First-principles data

InPd (P63/mmc) by TM → energy of formation -0.38 eV per atom [measured: InPd (Pm-3m): formation enthalpy = -122.8 kJ/mol (powder, 320 K, liquid-tin solution calorimetry)]
Y3In2Al (P4/mmm) by AM05 → volume 24.6 Å³ per atom